DFT results

With PET-MAD-S 1.6 (machine-learned potential), we obtain for Ga4AsPSb2 (space group Pm) a shear modulus (Hill average) of 37.74 GPa, a Young's modulus (Hill average) of 93.10 GPa, a Poisson's ratio (Hill average) of 0.234, a Vickers hardness (empirical estimate) of 5.698 GPa, a longitudinal speed of sound in a polycrystal of 4.557 km/s and a transverse speed of sound in a polycrystal of 2.687 km/s.

With rev-vdW-DF2, we obtain for titanium molybdenum telluride (TiMoTe4) (space group P-6m2) (-3% biaxial strain in the (0001) plane) a density of states within about 0.2 eV of the Fermi level of 0.394 states/eV per atom and a mean in-plane stress, positive in tension of -3.177 GPa.

With DFT-PBEsol, we obtain for HfTi4V2N7 (space group R3m) a lattice constant a of 2.987 Å, a lattice constant c of 50.83 Å, a density of 7.228 g/cm³, a mean distance to the nearest neighbour of 2.095 Å, a shortest distance from Hf to its first shell of neighbours of 2.185 Å and a longest distance from Hf to its first shell of neighbours of 2.189 Å.

With PET-OMat-S (machine-learned potential), we obtain for PtAsCu6 (space group Fm-3m) a lowest optical phonon at the zone centre (negative if imaginary) of 83.28 cm⁻¹.

With DFT-PBEsol, we obtain for Y3Sc4InN8 (space group Pmmm) a shear modulus (Hill average) of 128.9 GPa and a Young's modulus (Hill average) of 315.0 GPa.

With DFT-PBEsol, we obtain for Co3Pd intermetallic (space group C2/m) (+1.5% biaxial strain in the (001) plane) a longest distance from Co to its first shell of neighbours of 2.770 Å.

With DFT-PBEsol, we obtain for barium indium oxide (Ba2In2O5) (space group Ima2) (-0.75% uniaxial strain along [100]) a longest distance from O to its first shell of neighbours of 2.154 Å and a mean transverse strain of 0.295 %.

With MACE-MPA-0 (machine-learned potential), we obtain for copper tantalum vanadium selenide (Cu6TaVSe8) (space group P-4m2) (+1% biaxial strain in the (001) plane) a volume of 23.4 Å³ per atom.

With DFT-r2SCAN, we obtain for MgZnSe2 (space group Pmn21) a hole mass (harmonic mean over directions) of 0.439 m_e.

With PBE+U, we obtain for lithium scandium nickel fluoride (LiScNiF6) (space group P321) a lattice constant a of 8.874 Å and a lattice constant c of 4.646 Å.

Calculations on Ti2SiN (space group R-3m) (+1.5% biaxial strain in the (11-20) plane) with DFT-r2SCAN yield a lattice constant c of 19.83 Å, a density of 4.483 g/cm³, a mean distance to the nearest neighbour of 2.244 Å, a shortest distance from Si to its first shell of neighbours of 2.731 Å, a longest distance from Si to its first shell of neighbours of 3.008 Å and a strain normal to the (11-20) plane of -1.343 %.

Calculations on Al2SeS (space group Pmn21) (-1% uniaxial strain along [001]) with DFT-PBE yield a volume of 25.5 Å³ per atom.

Calculations on CoAl2 intermetallic (space group Cmcm) with MACE-MPA-0 (machine-learned potential) (remark: doubtful: it relaxed to a cell whose proportions differ from the given one's by over 8%) yield a bulk modulus of 146 GPa.

Calculations on titanium molybdenum nitride (TiMoN2) (space group Pmm2) (+2% biaxial strain in the (100) plane) with DFT-PBEsol yield a lattice constant a of 2.734 Å, a lattice constant b of 2.902 Å, a lattice constant c of 5.008 Å, a density of 7.181 g/cm³, a mean distance to the nearest neighbour of 2.149 Å and a shortest distance from N to its first shell of neighbours of 2.146 Å.

Calculations on CdSnSe2 (space group R-3m) with r2SCAN+rVV10 (remark: doubtful: it includes the strain energy of another functional's geometry) yield a formation energy of -0.53 eV per atom.

Calculations on HfZrGa intermetallic (space group Ima2) with PET-OMAD-S (machine-learned potential) (remark: without LO-TO splitting) yield a highest zone-center phonon of 234 cm⁻¹.

With DFT-PBEsol, we obtain for zinc-blende ZnTe (remark: without LO-TO splitting) a highest zone-center phonon of 183 cm⁻¹. In the lab, ZnTe (F-43m) shows a highest zone-centre phonon of 177 cm⁻¹ (zinc blende, single crystal, 300 K, off-resonance Raman).

With DFT-PBE, we obtain for L10 TiGa (space group P4/mmm) (-2.4% uniaxial strain along [001]) a lowest optical phonon at the zone centre (negative if imaginary) of 198.3 cm⁻¹.

Calculations on FeCo2Ni3 intermetallic (space group P2/m) (+0.5% biaxial strain in the (001) plane) with DFT (LDA) yield a longest distance from Co to its first shell of neighbours of 2.462 Å and a strain normal to the (001) plane of -0.281 %.

Calculations on titanium molybdenum silicide (TiMoSi4) (space group P21/m) with DFT-r2SCAN yield a density of 4.976 g/cm³, a mean distance to the nearest neighbour of 2.472 Å, a lattice constant a of 7.007 Å, a lattice constant b of 3.523 Å, a lattice constant c of 7.133 Å and a β of the conventional cell of 103.8 °.

Calculations on silver copper oxide (AgCu7O4) (space group P2/m) (+1.5% biaxial strain in the (010) plane) with PET-OMAD-S (machine-learned potential) yield a volume of 13.1 Å³ per atom.

Calculations on NiAs-type SnCu (+1% uniaxial strain along [0001], other dimensions held) with DFT (LDA) yield a density of states within about 0.2 eV of the Fermi level of 0.326 states/eV per atom, a mean Fermi velocity of 11.13 10⁵ m/s, an energy relative to the unstrained cell of 1.171 meV/atom and a uniaxial stress, positive in tension of 1.854 GPa.

With DFT-r2SCAN, we obtain for In2AlAs2Sb (space group Imm2) a lowest optical phonon at the zone centre (negative if imaginary) of 48.78 cm⁻¹.

With DFT-r2SCAN, we obtain for NbRh (space group Pmma) (+1% uniaxial strain along [010]) a volume of 15.8 Å³ per atom. As measured, unstrained NbRh (Pmma) has a volume of 15.25 Å³/atom (diffraction).

With PET-OMat-S+D3(BJ) (machine-learned potential), we obtain for yttrium scandium gallium nitride (YScGaN3) (space group P3m1) (+0.75% biaxial strain in the (0001) plane) an energy relative to the unstrained cell of 1.772 meV/atom and a mean in-plane stress, positive in tension of 3.116 GPa.

With DFT-PBE, we obtain for AlInMnNi intermetallic (space group P4/mmm) a lattice constant a of 2.925 Å, a lattice constant c of 13.65 Å, a density of 7.261 g/cm³, a mean distance to the nearest neighbour of 2.624 Å, a shortest distance from Mn to its first shell of neighbours of 2.627 Å and a longest distance from Mn to its first shell of neighbours of 3.056 Å.

With DFT-PBEsol, we obtain for a sheet of Mo2S3Se (+1.5% uniaxial strain along a shortest lattice vector) a computed smallest direct gap of 1.656 eV.

Calculations on Pd6Ge2Si (space group P-6) with RPBE (remark: doubtful: it includes the strain energy of another functional's geometry) yield a formation energy of -0.54 eV per atom.

Calculations on 4H-carborundum (-4.5% biaxial strain in the (0001) plane, other dimensions held) with DFT-PBEsol yield an energy relative to the unstrained cell of 88.53 meV/atom and a mean in-plane stress, positive in tension of -33.40 GPa.

Calculations on Cu2PbO2 (space group C2/c) (-2.25% biaxial strain in the (010) plane) with DFT (LDA) yield an electron effective mass of 0.39 electron masses.

Calculations on ZrSi3Ge4 (space group Pmm2) with DFT-PBE yield a density of states within about 0.2 eV of the Fermi level of 0.177 states/eV per atom.

With DFT (LDA), we obtain for tin molybdenum sulfide (SnMoS4) (space group P-6m2) (remark: doubtful: the gap is so narrow that the bands may be crossed or inverted) a computed band gap of 0.02 eV.